Nb2Re2Se7Te [Pm], +3% biaxial strain in the (001) plane
functional: PBE+D3(BJ)
mean density of states in a window of roughly ±0.4 eV centred on EF: 0.591 states/eV per atom
E_strained − E_unstrained: 20.24 meV per atom
average in-plane stress (tensile positive): 4.987 GPa

Lu4CoSn8 [Pmm2], -0.5% biaxial strain in the (001) plane
functional: DFT-PBEsol
mean density of states in a window of roughly ±0.4 eV centred on EF: 0.490 states/eV per atom
E_strained − E_unstrained: 0.524 meV per atom
average in-plane stress (tensile positive): -0.665 GPa

VWO4 [Pmn2_1], +3% biaxial strain in (010), no Poisson relaxation
functional: DFT-PBE
mean density of states in a window of roughly ±0.4 eV centred on EF: 0.447 states/eV per atom
spin polarization around the Fermi energy: 42.23 %
maximum local spin moment: 1.706 μB
average in-plane stress (tensile positive): 11.30 GPa

CsCl-type ZnMn
functional: DFT-PBEsol
remark: doubtful: the average over energy may be far from the value at the Fermi level itself, and can even change the other way
mean density of states in a window of roughly ±0.4 eV centred on EF: 0.628 states/eV per atom

AlPt [P4/mmm]
functional: DFT-PBE
mean density of states in a window of roughly ±0.4 eV centred on EF: 0.342 states/eV per atom

CrSb2 [Pnn2]
functional: optB86b-vdW
mean density of states in a window of roughly ±0.4 eV centred on EF: 0.362 states/eV per atom
maximum local spin moment: 2.433 μB
experiment: CrSb2 (orthorhombic marcasite, Pnnm): ordered moment 1.9 μB (for Cr, neutron diffraction)

Zn7SeTe6 [R-3m]
functional: DFT-PBE
mean density of states in a window of roughly ±0.4 eV centred on EF: 0.379 states/eV per atom

Pb3Si3Sb8 [Pm]
functional: DFT-PBE
mean density of states in a window of roughly ±0.4 eV centred on EF: 0.400 states/eV per atom

VNbTi2S8 [Pmmm], shear strain of +4.5% between the [010] and [100] directions
functional: SCAN
mean density of states in a window of roughly ±0.4 eV centred on EF: 0.367 states/eV per atom
spin polarization around the Fermi energy: 49.75 %
maximum local spin moment: 1.421 μB

zinc-blende CrSb [F-43m]
functional: DFT-PBE
mean density of states in a window of roughly ±0.4 eV centred on EF: 0.470 states/eV per atom
spin polarization around the Fermi energy: 97.13 %
maximum local spin moment: 3.088 μB
experiment: CrSb (P63/mmc): ordered moment 2.7 μB (for Cr, 298 K, neutron diffraction)

GaTi2SeS2 [C2]
functional: DFT-PBE
mean density of states in a window of roughly ±0.4 eV centred on EF: 0.630 states/eV per atom

MgPb2Hg3S6 [P4/mmm]
functional: DFT-PBE
remark: doubtful
mean density of states in a window of roughly ±0.4 eV centred on EF: 0.240 states/eV per atom

InCuAg2 [P3m1], at 2 GPa
functional: DFT-r2SCAN
mean density of states in a window of roughly ±0.4 eV centred on EF: 0.285 states/eV per atom

Pd4Au3Ag2In3 [P-3m1], at 6 GPa
functional: SCAN
mean density of states in a window of roughly ±0.4 eV centred on EF: 0.314 states/eV per atom

NbHf2TiO8 [Cmm2]
functional: DFT-r2SCAN
remark: doubtful
mean density of states in a window of roughly ±0.4 eV centred on EF: 0.257 states/eV per atom
spin polarization around the Fermi energy: 84.21 %

Ga3O4 [Imma], cell parameters taken from Al3O4
functional: r2SCAN+rVV10
mean density of states in a window of roughly ±0.4 eV centred on EF: 0.150 states/eV per atom

MoTiN [I4_1md]
functional: DFT-PBE
mean density of states in a window of roughly ±0.4 eV centred on EF: 0.749 states/eV per atom
relative energy vs. I-4m2 ordering: -12.48 meV per atom

ZrTa5C6 [P-3m1]
functional: DFT-r2SCAN
mean density of states in a window of roughly ±0.4 eV centred on EF: 0.285 states/eV per atom

MoTiS2Se2 [P3m1], +1% [11-20] uniaxial strain
functional: GFN1-xTB (tight binding)
remark: doubtful: it relaxed to a cell whose proportions differ from the given one's by over 8%
mean density of states in a window of roughly ±0.4 eV centred on EF: 0.459 states/eV per atom
E_strained − E_unstrained: 0.725 meV per atom
uniaxial stress (+ tensile, − compressive): 1.067 GPa

Pt4SSe4Te3 [Cm], (001) plane strained biaxially by +3.6%
functional: r2SCAN+rVV10
mean density of states in a window of roughly ±0.4 eV centred on EF: 0.242 states/eV per atom

Sn2Li7 [Cmmm], +1.5% strain along the [010] axis, no transverse cell relaxation
functional: DFT-r2SCAN
mean density of states in a window of roughly ±0.4 eV centred on EF: 0.144 states/eV per atom

ZrSi5C3Ge3 [P3m1]
functional: optB88-vdW
mean density of states in a window of roughly ±0.4 eV centred on EF: 0.301 states/eV per atom

Ga6N3P2As [P3m1], (0001) plane strained biaxially by +2.4%
functional: DFT (LDA)
mean density of states in a window of roughly ±0.4 eV centred on EF: 0.069 states/eV per atom

trimanganese carbide [Pnma]
functional: DFT-PBE
mean density of states in a window of roughly ±0.4 eV centred on EF: 1.082 states/eV per atom